Compound	Symmetry	Case	Functional	Remark	Result	expt.
TiZrHf2O8	#21	+1% biaxial strain parallel to (001)	PBEsol	-	energy relative to the unstrained cell 1.467 meV/atom; mean in-plane stress, positive in tension 1.826 GPa	-
MoNbN2	#164	ordered P-3m1 structure with 25% unlike-atom pairs	rev-vdW-DF2	-	density of states within about 0.4 eV of the Fermi level 0.406 states/eV per atom	-
TaLuO4	#13	+1.5% [100] uniaxial strain, lateral dimensions fixed	PBE	-	energy relative to the unstrained cell 2.136 meV/atom; uniaxial stress, positive in tension 4.001 GPa	-
Ga2TeSe	#160	(0001) in-plane biaxial strain of -1.5%, no out-of-plane cell relaxation	PBE+D3(BJ)	-	mean distance to the nearest neighbour 2.504 Å; shortest distance from Se to its first shell of neighbours 2.514 Å; longest distance from Se to its first shell of neighbours 2.514 Å	-
AuBr	-	2D sheet, uniaxial strain εyy = +1.5%, y in-plane and ⊥ shortest lattice vector	PET-MAD-S 1.6 (machine-learned potential)	-	energy relative to the unstrained cell 0.291 meV/atom; uniaxial stress, positive in tension 0.132 N/m	-
InGa2Al2Sb5	R3m	-	LDA	doubtful: it includes the strain energy of another functional's geometry	formation energy -0.1 eV/atom	-
Cu5F3Cl2	#166	at 3 GPa	LDA	-	density of states within about 0.2 eV of the Fermi level 0.316 states/eV per atom	-
Mg2AuNi	#123	-0.5% biaxial strain parallel to (110)	revPBE	-	volume 17 Å³/atom	-
B3Sb2As	#44	-1.5% biaxial strain parallel to (001)	PBEsol	-	lowest optical phonon at the zone centre (negative if imaginary) 120.0 cm⁻¹	-
PdPtTe2S2	#10	-	r²SCAN	-	formation energy -0.4 eV/atom	-
TiZrMg2O6	#87	-	MACE-MPA-0 (machine-learned potential)	-	volume 12 Å³/atom	-
trigonal Te	#154	at 1 GPa	LDA	without LO-TO splitting	highest zone-center phonon frequency 125 cm-1	Te (P3221) at ambient pressure: highest zone-centre phonon = 142 cm⁻¹ (Raman)
K2TeOF4	#63	at 1.5 GPa	PBE	-	calculated smallest direct gap 4.846 eV	-
Zr2CSn MAX phase	-	+1.5% biaxial strain parallel to (0001)	r²SCAN	-	strain normal to the (0001) plane -0.965 %	-
NaGeNO	Pca21	+4.5% shear strain between [001] and [010]	HSEsol	-	calculated band gap 4.4 eV	-
hexagonal Laves phase Fe2Nb	-	-	r²SCAN	-	net magnetic moment 1.4 μB/atom	-
Sn3Se4S2	-	2D sheet	PBEsol	-	electron affinity 5.2 eV	-
NiMoRu2	#10	-	LAK	doubtful: it includes the strain energy of another functional's geometry	formation energy 0.3 eV/atom	-
LaCeBr6	P-6	-1% uniaxial strain along [11-20]	PBE	-	lattice constant c 4.453 Å; density 4.936 g/cm³; mean distance to the nearest neighbour 3.083 Å; shortest distance from Br to its first shell of neighbours 3.071 Å; longest distance from Br to its first shell of neighbours 3.731 Å; mean transverse strain 0.245 %	-
NiH	Fm-3m	-	PBE	doubtful	density of states within about 0.2 eV of the Fermi level 0.419 states/eV per atom	-
rock-salt GeS	Fm-3m	-	optB88-vdW	-	formation energy -0.4 eV/atom	GeS (Pnma): formation enthalpy = -69 kJ/mol (298 K)
AlB2	#191	+0.75% biaxial strain parallel to (10-10)	PBE	-	density of states within about 0.2 eV of the Fermi level 0.126 states/eV per atom	-
Na5AuO2S	P4/mmm	-	LDA	-	calculated smallest direct gap 2.086 eV	-
CoAs2	Pnnm	-	r²SCAN	-	density of states within about 0.2 eV of the Fermi level 0.281 states/eV per atom; energy relative to the P21/c structure 19.89 meV/atom	-